AM05 predicts that Cd3HgS4 in R3m, no. 160 (under biaxial strain of +1% in the (11-20) plane) has a volume of 25.1 Å³/atom.
r2SCAN predicts that stannite Cu2ZnSiTe4 in I-42m, no. 121 (-3% uniaxial deformation along [110]) has a volume of 26.2 Å³/atom.
EAM (force field) gives Ta4Au in I4/m, no. 87 (remark: doubtful: it relaxed to a cell whose proportions differ from the given one's by over 8%) a volume of 18.3 Å³/atom.
SevenNet-0 (machine-learned potential) gives Mg2Cd3ZnO6 in P2/m, no. 10 a volume of 12.3 Å³/atom.
rVV10 predicts that C14H14N4O6 in P-1, no. 2 (at a pressure of 2 GPa) has a volume of 8.1 Å³/atom. In the lab, C14H14N4O6 (P-1) at ambient pressure shows a volume of 8.87 Å³/atom (100 K, diffraction).
r2SCAN+D3(BJ)-ATM predicts that C7H4Cl2Se in P21/m, no. 11 has a volume of 13.6 Å³/atom.
SevenNet-l3i5 (machine-learned potential) gives Ni4Sn3Sb in C2/m, no. 12 a volume of 17.4 Å³/atom.
HSE06+D3 predicts that C14H10Br2 in P21/c, no. 14 (at a pressure of 0.5 GPa) has a volume of 11.1 Å³/atom. Measurements on C14H10Br2 (P21/c) at ambient pressure find a volume of 11.83 Å³/atom (293 K, diffraction).
ADP (force field) predicts that TaCu5 in P-62m, no. 189 (+3% uniaxial deformation along [0001]) (remark: doubtful: it relaxed to a cell whose proportions differ from the given one's by over 8%) has a volume of 14.0 Å³/atom.
PBEsol gives UCoSb2 in P4/nmm, no. 129 (remark: not the ground state) a volume of 20.2 Å³/atom.
HSE06 predicts that Ca3La3As2PS3 in Cm, no. 8 has a volume of 26.5 Å³/atom.
PET-MAD-S 1.6 (machine-learned potential) predicts that Pb2Hg2SnSe5 in R3m, no. 160 has a volume of 26.7 Å³/atom.
LDA predicts that ZrS (zirconium monosulfide) in P4/nmm, no. 129 (+2% uniaxial deformation along [100]) has a volume of 17.0 Å³/atom. Experiment gives unstrained ZrS (P4/nmm) a volume of 19.88 Å³/atom (diffraction).
r2SCAN+D3(BJ) predicts that C12H10Cl2CdN2O4 in P-1, no. 2 has a volume of 10.9 Å³/atom.
LDA predicts that LiBaBi in P63/mmc, no. 194 has a volume of 31.1 Å³/atom.
r2SCAN predicts that ZrTaRu2 in P4/mmm (+1.2% uniaxial strain along [100]) has a volume of 16.6 Å³/atom.
PBEsol gives Cu3Au-type TiPt3 (+1% uniaxial deformation along [001]) a volume of 14.9 Å³/atom. In experiments on unstrained TiPt3 (Pm-3m), the volume is 14.80 Å³/atom (diffraction).
r2SCAN+D3(BJ) predicts that C14H30Cl2N4O8 in P1, no. 1 (at a pressure of 3 GPa) (remark: doubtful: the cell isn't fully relaxed) has a volume of 7.3 Å³/atom. When C14H30Cl2N4O8 (P1) at ambient pressure is measured, the volume is 8.63 Å³/atom (293 K, diffraction).
PBEsol predicts that In4GaSb5 in R-3m, no. 166 has a volume of 26.6 Å³/atom.
PBEsol predicts that Sn3SeTe2 in P-3m1, no. 164 has a volume of 29.4 Å³/atom.
r2SCAN predicts that Cs2Ca2H2Cl3F in Cmcm, no. 63 has a volume of 25.6 Å³/atom.
PBEsol predicts that rock-salt YN in Fm-3m (-0.75% uniaxial strain along [001]) has a volume of 14.2 Å³/atom. Experiment gives unstrained YN (Fm-3m) a volume of 14.50 Å³/atom (diffraction).
PBEsol predicts that MgRuAl in Amm2, no. 38 has a volume of 14.8 Å³/atom.
r2SCAN+rVV10 predicts that CdS (cadmium sulfide) in Cmcm, no. 63 has a volume of 21.6 Å³/atom. When CdS (F-43m) is measured, the volume is 24.81 Å³/atom (diffraction).